Task: estimate the PET-OMat-S (machine-learned potential) result for TiCo2PtSi5 (space group P3m1).
Answer: polycrystalline shear modulus in the Voigt-Reuss-Hill approximation 54.95 GPa, VRH-averaged elastic modulus E 148.1 GPa, single-crystal elastic constant C11 228.4 GPa, single-crystal elastic constant C12 120.2 GPa, single-crystal elastic constant C13 132.8 GPa and single-crystal elastic constant C33 235.2 GPa

Q: What does MACE-MPA-0 (machine-learned potential) give for Mn$_3$Co$_4$Ga (space group I4/mmm, no. 139)?
A: The polycrystalline shear wave velocity is 3.516 km/s and the Debye temperature (elastic) is 509.0 K.

Q: What does DFT (r2SCAN) give for TaCo$_5$ (space group Cmmm, no. 65) (no spin)?
A: The near-Fermi-level density of states (DOS, window half-width ≈ 0.4 eV) is 1.370 states/eV per atom.

Q: What does GW (G0W0@r2SCAN) give for Al$_2$Se$_3$ (space group Pna2$_1$, no. 33) (+1.6% uniaxial strain along [100], other dimensions held)?
A: The calculated band gap is 2.00 eV.
When unstrained Al2Se3 (defect wurtzite, P63mc) is measured, the band gap is 3.1 eV (300 K).

Task: estimate the HLE16 result for W$_3$S$_2$Se$_4$ (space group P3m1, no. 156) (+1% uniaxial strain along [11-20]).
Answer: calculated band gap 0.46 eV

Task: estimate the DFT (PBEsol) result for GaBSb$_2$ (space group R3m, no. 160).
Answer: average volume per atom 22.9 A^3/atom

Task: estimate the DFT (PBEsol) result for Nb4CdGaC2 (space group P-6m2) (on the lattice of Nb4InGaC2).
Answer: reflectivity at 589 nm 43.31 %, optical constant n at 589 nm 3.351, imaginary refractive index (589 nm) 2.171, optical constant n at 193 nm 1.941 and imaginary refractive index (193 nm) 2.420

Task: estimate the DFT (PBEsol) result for BaLaCuS$_3$ (space group Cmcm, no. 63).
Answer: average electron effective mass 0.70 m_0

Q: What does DFT (r2SCAN) give for Sc$_2$Au$_2$Cd$_3$ (space group R-3m, no. 166) (-3.6% biaxial strain in the (0001) plane, other dimensions held)?
A: The calculated band gap is 0.00 eV.

Task: estimate the DFT (PBEsol) result for BaPdSn$_2$ (space group Cmcm, no. 63).
Answer: average volume per atom 27.1 A^3/atom

Task: estimate the HSE06+D3 result for β-PbO (space group Pbcm, no. 57).
Answer: calculated band gap 3.06 eV
In experiments on it, the band gap is 2.7 eV (β-PbO massicot, orthorhombic).

Q: What does HSE12s give for S (space group P2$_1$/c, no. 14)?
A: The calculated band gap is 3.53 eV.
Experimentally, S (orthorhombic, Fddd) has a band gap of 2.6 eV.

Q: What does DFT (r2SCAN) give for a sheet of ThNI?
A: The in-plane ⟨Y$_{2D}$⟩ is 128.4 N/m.

Task: estimate the DFT (PBEsol) result for BaPtTeS6 (space group P312).
Answer: single-crystal elastic constant C33 54.33 GPa, single-crystal elastic constant C44 18.20 GPa, Hill-averaged Poisson ratio 0.356, speed of sound (longitudinal, polycrystalline) 3.852 km/s, polycrystalline shear wave velocity 1.820 km/s and Debye temperature (elastic) 206.2 K

Q: What does DFT (LDA) give for Mo3Rh2Cu3 (space group R32) (remark: doubtful: it includes the strain energy of another functional's geometry)?
A: The formation energy is 0.17 eV atom⁻¹.

Task: estimate the DFT (PBEsol) result for RuAg$_3$Co$_2$ (space group P3m1, no. 156).
Answer: near-Fermi-level density of states (DOS, window half-width ≈ 0.2 eV) 0.919 states/eV per atom, spin polarisation near the Fermi level -26.21 % and highest spin moment of any atom 1.722 μ_B

Task: estimate the DFT (PBEsol) result for Pd$_6$NiBi (space group P4/mmm, no. 123) (+1% uniaxial strain along [001]) (remark: doubtful).
Answer: MAE per atom (> 0 for easy axis) -0.057 meV/atom

Q: What does optB88-vdW give for AgFeI$_4$ (space group C2, no. 5)?
A: The magnetic moment per atom is 0.00 μB/atom.

Q: What does r2SCAN+D3(BJ) give for TiSn3SSe7 (space group Pm) (-2.4% biaxial strain in the (001) plane, other dimensions held)?
A: The near-Fermi-level density of states (DOS, window half-width ≈ 0.4 eV) is 0.247 states/eV per atom, the strain energy E$_s$ is 13.31 meV/atom and the average in-plane stress (tensile positive) is -3.671 GPa.

Q: What does r2SCAN+D3(BJ) give for CH$_7$N$_7$O$_4$ (space group Pc, no. 7) (at 4 GPa)?
A: The average electron effective mass is 3.07 m_0.

Q: What does DFT (LDA) give for NiAg$_2$CuIn$_2$ (space group P3m1, no. 156) (-4.5% biaxial strain in the (0001) plane)?
A: The near-Fermi-level density of states (DOS, window half-width ≈ 0.2 eV) is 0.315 states/eV per atom.

Q: What does HSEsol give for HfTi$_2$Cr$_2$N$_5$ (space group R-3m, no. 166) (remark: not the ground state)?
A: The magnetic moment per atom is 0.36 μB/atom.

Q: What does hybrid DFT (HSE06) give for SiC (space group P-4m2, no. 115) (+1% biaxial strain in the (001) plane)?
A: The calculated band gap is 0.00 eV.
Experiment gives unstrained SiC (6H, P63mc) a band gap of 2.9 eV (298 K).

Task: estimate the DFT (r2SCAN) result for Mn$_3$Co$_4$Si (space group P4/mmm, no. 123).
Answer: ρ$_{calc}$ 7.903 g/cm³, mean NN distance 2.421 Å, a 5.636 Å, lattice parameter c 2.836 Å and average of the 8 shortest interatomic distances from the Si site 2.395 Å

Q: What does DFT (r2SCAN) give for In$_2$Ni$_3$As (space group R-3m, no. 166)?
A: The near-Fermi-level density of states (DOS, window half-width ≈ 0.2 eV) is 0.436 states/eV per atom.

Task: estimate the optPBE-vdW result for ordered TiRhGa$_{0.5}$Al$_{0.5}$ (space group P-6m2, no. 187).
Answer: formation energy -0.75 eV atom⁻¹

Task: estimate the r2SCAN+D3(BJ) result for InGaO$_3$ (space group Cmc2$_1$, no. 36).
Answer: average volume per atom 12.3 A^3/atom
In experiments on InGaO3 (P63/mmc), the volume is 11.42 Å³/atom (diffraction).

Q: What does TM give for TiTa$_2$S$_2$Se$_4$ (space group P3m1, no. 156)?
A: The near-Fermi-level density of states (DOS, window half-width ≈ 0.2 eV) is 0.720 states/eV per atom.

Task: estimate the DFT (r2SCAN) result for orthorhombic Al$_2$W$_3$O$_{12}$.
Answer: average volume per atom 15.4 A^3/atom

Task: estimate the DFT (PBEsol) result for W2NiPt (space group Pmmm).
Answer: average volume per atom 14.1 A^3/atom

Q: What does mBEEF give for Ag$_2$CuAu$_9$ (space group C2/m, no. 12)?
A: The near-Fermi-level density of states (DOS, window half-width ≈ 0.4 eV) is 0.262 states/eV per atom.

Task: estimate the optPBE-vdW result for HfZr$_2$Zn$_3$ (space group I4/mmm, no. 139) (I4/mmm order with 67% unlike pairs).
Answer: calculated band gap 0.00 eV